Mg2AuCu3 [R-3m], +1.5% biaxial strain in the (0001) plane
functional: SevenNet-l3i5 (machine-learned potential)
volume per atom: 15.8 Å³/atom

AgCu2Sn [P4/mmm]
functional: LDA
volume per atom: 15.0 Å³/atom

CaTiO3 [P4mm]
functional: PET-MAD-S 1.6 (machine-learned potential)
remark: doubtful: it relaxed to a cell whose proportions differ from the given one's by over 8%
volume per atom: 11.7 Å³/atom
observed: CaTiO3 (Pnma): volume = 11.17 Å³/atom (298 K, diffraction)

boron nitride [F-43m], uniaxial strain ε = +2.4% along [110]
functional: PBE
volume per atom: 6.1 Å³/atom
observed: unstrained BN (F-43m): volume = 5.91 Å³/atom (diffraction)

CoNi2WO6 [R3], pressure: 4 GPa
functional: PBE
volume per atom: 10.2 Å³/atom

W3Mo [P2/m]
functional: PBEsol
volume per atom: 15.6 Å³/atom

CSi3 [P3m1], +1% biaxial strain in the (0001) plane
functional: r2SCAN
volume per atom: 15.0 Å³/atom

Ba2SrTi3O9 [Amm2], -2.4% (001) biaxial strain
functional: rigid-ion Morse (force field)
remark: doubtful
volume per atom: 12.2 Å³/atom